First-principles data

According to DFT (PBE), the (110) facet of tetragonal YPbPS (space group P4/mmm) (t_film = 5.8 Å) has a surface energy of 0.40 J/m2.
According to DFT (PBEsol), a neutral H interstitial in fcc platinum (27-atom cell, chemical potentials of the pure elements) has a defect formation energy of 0.48 eV.
According to PET-MAD-S 1.6 (machine-learned potential), zinc-blende gallium(III) phosphide has a volume of 20.2 Å³/atom. When it is measured, the volume is 20.24 Å³/atom (diffraction).
At the MACE-MPA-0+D3(BJ) (machine-learned potential) level, tetragonal Mg3Zn2O5 (space group I4/mmm) shows an energy of formation of -2.37 eV/atom.
According to DFT-LDA, a (101) film of SrNi2As2 (about 8 Å thick (on the ordered crystal's own axes)) has a work function of 4.63 eV.
At the DFT (PBEsol) level, O on the N site (site 3 of 3) in trigonal GaAl5N6 (space group P31m) (with 16.7% oxygen) (remark: doubtful) shows a net spin moment of the cell of 0.351 μB and a largest spin moment on one atom of 0.016 μB.
According to DFT (PBEsol), the (010) facet of monoclinic CoNi2Al3 (space group P2_1/m) (t_film = 6.0 Å) has a density of states within about 0.2 eV of the Fermi level of 0.577 states/eV per atom.
At the r2SCAN meta-GGA level, a neutral Re monovacancy (site 1 of 2) in C14 Laves phase ZrRe2 (36-atom simulation cell) (remark: doubtful: the average over energy may be far from the value at the Fermi level itself, and can even change the other way) shows a density of states within about 0.4 eV of the Fermi level of 0.809 states/eV per atom.
According to DFT (PBEsol), a (11-20) film of TiTaC (≈9 Å thick, Ta → Al substitution at the outermost Ta sites) has a mean distance to the nearest neighbour of 2.067 Å, a height between the outermost atoms of 7.527 Å and a distance from a replaced site to the nearest atom of the rest of the film of 2.090 Å.
At the DFT (PBE) level, the (10-10) facet of alpha-sodium disulfide (t_film = 11.0 Å) shows an ionization energy of 3.58 eV.
At the rSCAN level, the (110) facet of rock-salt silver(I) chloride (space group Fm-3m) (t_film = 9.6 Å) (remark: doubtful: it includes the strain energy of another functional's geometry) shows a surface energy of 0.40 J/m2.
At the r2SCAN+rVV10 level, the (11-20) surface of In3NP2 (space group P3m1) (7.9 Å film) (remark: doubtful: it includes the strain energy of another functional's geometry) shows a surface energy of 0.68 J/m2.
At the PBE+D3(BJ) level, Cl substituting for Te (site 1 of 4) in TiPd2Te4Se2 (space group P3m1) (1 in 16) shows a density of states within about 0.4 eV of the Fermi level of 0.543 states/eV per atom.
At the DFT (PBEsol) level, substitutional Mn in bcc iron (space group Im-3m) (1 out of 32) shows a density of states within about 0.4 eV of the Fermi level of 0.952 states/eV per atom, a spin polarisation near the Fermi level of 36.72 %, a net spin moment of the cell of 66.11 μB and a largest spin moment on one atom of 2.293 μB.
According to PET-OMat-S (machine-learned potential), monoclinic Si5C3SnGe (space group Cm) has a bulk modulus of 87 GPa.
At the PW91 level, the (11-20) facet of hexagonal Ti4SiPd (space group P-6m2) (t_film = 6.7 Å) shows a surface energy of 1.97 J/m2.
At the SevenNet-l3i5 (machine-learned potential) level, the (110) facet of thortveitite-type indium germanate (t_film = 5.3 Å) shows a surface energy of 0.80 J/m2.
According to r2SCAN meta-GGA, a neutral Pt-on-Pd antisite defect in monoclinic Pt3PdGeSi3 (space group Pm) (32-atom simulation cell) has a density of states within about 0.4 eV of the Fermi level of 0.232 states/eV per atom.
According to r2SCAN meta-GGA, rhombohedral AlIn3AsSb3 (space group R3m) has an energy of formation of -0.27 eV/atom.
According to PET-OMAD-S (machine-learned potential), trigonal Cs3SrPb2Cl9 (space group P-3m1) (remark: doubtful: the cell and its end members may not have kept one structure) has an energy of mixing from CsPbCl3 and CsSrCl3 in the Pm-3m structure of 6.358 meV/atom.
At the HSE06 hybrid DFT level, P substituting for Ge in Si7Ge (space group P-43m) (1 in 4) shows a theoretical widest gap near the Fermi level of 0.869 eV and a theoretical gap between filled and empty levels of 0.000 eV.
At the DFT-LDA level, MgCdZnO3 (space group Cm) shows a volume of 12.9 Å³/atom.
According to WC, the (110) facet of orthorhombic Fe2PtNi (space group Pmmm) (t_film = 6.4 Å) (remark: doubtful: it includes the strain energy of another functional's geometry) has a surface energy of 2.19 J/m2.
According to DFT (PBEsol), the (10-10) facet of hcp strontium (t_film = 3.6 Å) has a density of states within about 0.2 eV of the Fermi level of 1.665 states/eV per atom.
At the HSE06 hybrid DFT level, HfTiS4 (space group Cmmm) shows a theoretical band gap of 0.67 eV.
At the HSE06@PBE level, cubic Al4Sb3As (space group P-43m) shows a theoretical band gap of 1.35 eV.
According to LAK, hexagonal MgTe (magnesium telluride) (space group P6_3mc) (remark: doubtful: it includes the strain energy of another functional's geometry) has an energy of formation of -0.96 eV/atom. As measured, MgTe (wurtzite (B4), P63mc) has a formation enthalpy of -208 kJ/mol (298 K).
According to DFT (PBEsol), rhombohedral ScVNO (space group R3m) (remark: doubtful) has an energy of formation of -2.11 eV/atom.
According to PET-OMAD-S (machine-learned potential), monoclinic BaMg2N2 (space group P2/m) has a lowest optical phonon at the zone centre (negative if imaginary) of 91.28 cm⁻¹.
According to HSEsol, the (10-10) facet of wurtzite boron phosphide (t_film = 13.9 Å) has an electron affinity of 4.23 eV.
According to PET-OMat-S (machine-learned potential), tetragonal IrCo2Ga3 (space group P4/mmm) has a bulk modulus of 182 GPa.
According to r2SCAN meta-GGA, Sn on the Al site in cubic YAl2 (yttrium dialuminide) (space group Fd-3m) (1 out of 16) has a substitution energy of 0.10 eV.